DFT results

[r²SCAN] LiTiBO4 (space group I-4): formation energy from the elements = -2.8 eV per atom
[r²SCAN] MgS (space group R3m, #160): net magnetic moment μ = 0.0 μB/atom
[r2SCAN+rVV10] CdLaCsTe3 (space group Cmcm, #63): formation energy from the elements = -1.4 eV per atom
[a calculation of effective masses (r2SCAN on HSE06's structure, without spin-orbit coupling)] Hf2N2Se (space group P63/mmc, #194): hole effective mass in the lightest direction = 0.30 m_e, mh* along the heaviest direction = 0.63 m_e, separation ΔE between the top valence band and the next lower band at the hole band edge = 0.22 eV, smallest splitting between the lowest and next conduction bands near the conduction band minimum = 0.43 eV, closest approach in energy of the top valence band to the next lower band around the VBM = 0.14 eV, larger of mean me* and mean mh* at the r²SCAN level = 0.46 m_e
[r²SCAN] BAsO3 (space group Cc): theoretical density = 3.12 g/cm^3, atomization energy per atom = 5.39 eV per atom
[Boltzmann equation in PET-OMat, on a structure that the potential relaxed and DFT didn't] Tl6UO12 (space group R-3), temperature: 300: directionally averaged lattice contribution to the thermal conductivity at 300 K (MLFF + BTE) = 1.68 W/mK, highest principal lattice thermal conductivity at 300 K from the Peierls–Boltzmann equation with a machine-learned force field = 2.02 W/mK, LTC in the most thermally resistive direction at 300 K from the phonon Boltzmann equation with MLIP force constants = 1.52 W/mK, anisotropy factor κ_lat(max)/κ_lat(min) at T = 300 K from the BTE with MLIP force constants = 1.33, average lattice thermal conductivity without isotope scattering at 300 K from the Boltzmann transport equation with a machine-learned interatomic potential = 1.69 W/mK, mode-averaged relative phonon linewidth ⟨Γ/ω⟩ (MLFF + BTE, 300 K) = 6.5 %
[r²SCAN] Mg3Li4Na3Cl13 (space group P63, #173): theoretical density = 1.87 g/cm^3, formation energy with respect to competing phases = 65 meV per atom, atomization energy per atom = 3.43 eV per atom
[r²SCAN] SrCu4Sb2 (space group R-3m): theoretical density = 7.16 g/cm^3, formation energy with respect to competing phases = 64 meV per atom, atomization energy per atom = 3.50 eV per atom, electronic DOS g(EF) = 0.28 per eV per atom
[r2SCAN+rVV10] Rb2BiInBr6 (space group I4/m): net magnetic moment μ = 0.0 μB/atom
[GGA-PBEsol] ThYCTe (space group R3m, #160): constant-volume pressure rise per kelvin at 300 K from DFT-PBEsol = 2.62 MPa/K, magnitude of the PBEsol isochoric thermal pressure coefficient γV at 300 K = 2.62 MPa/K
[r2SCAN with spin-orbit coupling] rhombohedral perovskite CsGeBr3: r²SCAN single-axis weight of the spin polarisation at the bottom of the conduction band = 50 %, CBM spin splitting (r2SCAN) = 1 meV, CBM split-off energy calculated with r²SCAN = 0.149 eV, single-axis spin fraction at the valence band edge in r²SCAN = 50 %, r²SCAN spin-splitting energy ΔE at the VBM = 7 meV
[r2SCAN+rVV10] CsGeI3 (space group Amm2, #38): formation energy from the elements = -0.9 eV per atom
[r²SCAN] double perovskite La2LiSbO6: net magnetic moment μ = 0.0 μB/atom
[GGA-PBEsol] YB5C (space group P4mm): net magnetic moment μ = 0.0 μB/atom
[r²SCAN] La2C2I (space group Pnma): rms group velocity of electrons at the Fermi energy = 4.30 10⁵ m/s, ratio of the second-smallest to the smallest plasma frequency = 3.0
[HSE] Li2CsSb (space group Fm-3m, #225) (remark: without LO-TO splitting): ω_max(Γ) = 188 cm⁻¹
[r²SCAN] Ca13Mg8Te7O42 (space group R3): ε(0) = 29
[r²SCAN] SrC4O4 (space group C2/c, #15): theoretical band gap = 3.0 eV
[r²SCAN] Ba7B16O31 (space group C2, #5) (remark: without LO-TO splitting): ω_max(Γ) = 1554 cm⁻¹
[r2SCAN+rVV10] BiLi (space group Pnma, #62): current spin polarization P (majority minus minority) = 0.0 %, rms group velocity of electrons at the Fermi energy = 8.54 10⁵ m/s, smallest principal value of the plasma frequency tensor = 2.44 eV, ρ × λ = 16.5 10⁻¹⁶ Ω m², best-axis ρλ product = 7.3 10⁻¹⁶ Ω m², ρλ along the worst axis = 50.0 10⁻¹⁶ Ω m²
[PET-OMAD, anharmonic (SCPH) (on a structure that the potential relaxed and DFT didn't)] Sn4BaTe5 (space group Immm, #71), temperature: 300: minimum static SCPH frequency in the supercell at 300 K with a machine-learning interatomic potential = 6 cm⁻¹, lowest static phonon frequency among unit-cell-doubling modes at 300 K from SCPH using a machine-learning interatomic potential = 9 cm⁻¹, static-limit frequency of the softest q = 0 optical phonon (if polar) at 300 K from SCPH with a machine-learned force field = 13 cm⁻¹, degree of anharmonicity σ at 300 K from SCPH with a machine-learning potential = 0.37, vibrational free energy F_vib at T = 300 K (SCPH, ML potential) = -83.9 meV per atom
[r2SCAN+rVV10] TaNb4Sb2Te2 (space group Cm): V/N = 22 Å3/atom
[phonons alone in r2SCAN, at 300 K] YAl2C2 (space group P-3m1): electron mean free path λ at 300 K (r2SCAN) = 10.1 nm
[r²SCAN] MoTa2 (space group P-3m1, #164): theoretical density = 14.76 g/cm^3, atomization energy per atom = 7.29 eV per atom, electronic DOS g(EF) = 0.91 per eV per atom
[r²SCAN] LuHO (space group F-43m, #216): high-frequency dielectric constant ε∞ (r2SCAN) = 4.61
[r²SCAN] ordered Ta0.75Nb0.25C (space group R-3m, #166): theoretical density = 12.73 g/cm^3, atomization energy per atom = 8.27 eV per atom, electronic DOS g(EF) = 0.32 per eV per atom
[r²SCAN] PtNaSb (space group F-43m, #216): fraction of incident solar radiation absorbed by a flat surface = 29 %, negative of the ratio of the real to the imaginary part of the permittivity at 633 nm = 2.36, optical reflectance for 633 nm light = 79 %, daylight transmittance at a film thickness of 10 nm = 64 %
[r2SCAN+rVV10] KSbP2S6 (space group P212121, #19): net magnetic moment μ = 0.0 μB/atom
[r²SCAN] LiSbSi2O6 (space group Pbcn, #60): formation energy from the elements = -2.5 eV per atom
[r²SCAN] BiBaBS4 (space group C2/m, #12): V/N = 26 Å3/atom; vs experiment: volume 24.76 Å³/atom (293 K, diffraction)
[GGA-PBEsol] ZrRuSi3 (space group I4mm): PBEsol orientation-averaged coefficient of linear thermal expansion α at 300 K in the full quasiharmonic approximation = 11.2 ppm/K, proportion of the expansion from γ > 0 modes offset by γ < 0 modes at 300 K in PBEsol = 0.0 %
[r²SCAN] beta-Ca3N2: modulus of rigidity (G) = 41 GPa, Young's modulus (Y) = 105 GPa